compound; space group; method; remark; result; expt.
CdP4; P21/c; MS2; -; volume 20.4 Å³ per atom; volume 20.67 Å³/atom (diffraction)
α-Cr2O3; -; r2SCAN+D3; -; volume 9.6 Å³ per atom; volume 9.64 Å³/atom (diffraction)
InCl3; C2/m; r2SCAN+rVV10; -; volume 26.3 Å³ per atom; -
Fe2SiO4; Pnma; BEEF-vdW; in its own antiferromagnetic order; net moment 0.00 μB per atom; -
monoclinic O13 V6; C2/m, monoclinic; B3LYP; -; "lattice constant a 12.004 Å; lattice constant b 3.654 Å; lattice constant c 10.320 Å; cell angle β 101.01 degrees"; a = 11.922, b = 3.68, c = 10.138 Å (on the paper's own axes)
DyAs; Fm-3m; PBE; -; volume 24.6 Å³ per atom; volume 24.14 Å³/atom (diffraction)
rhombohedral Cd1 Cl2; R-3m, rhombohedral; r2SCAN; -; volume 26.4 Å³ per atom; volume 24.94 Å³/atom (diffraction)
chalcopyrite AgGaS2; I-42d, tetragonal; HSE06; -; calculated least direct gap 2.23 eV; band gap 2.7 eV (77 K, photoluminescence excitation)